Simulation summary

Crystal; Symmetry; Case; experiment; Theory; Calculated E_g^dir [eV]
paraelectric lithium metaniobate; -; +1.5% biaxial strain in the (11-20) plane; unstrained LiNbO3 (R3c): smallest direct gap 4.12 eV (optical absorption); PBE0@PBE; 5.121
Mo2S3Se; -; sheet, +2.4% biaxial strain in its plane; -; HSE06@PBE; 1.780
Ag2S; Cmcm; -0.8% biaxial strain in the (001) plane; unstrained Ag2S (monoclinic, P21/c): band gap 1.0 eV; SCAN; 1.425
ordered InAs₀.₂₅Sb₀.₇₅; P4̄3m, no. 215; on the lattice of Ga4AsSb3; -; HSE; 1.051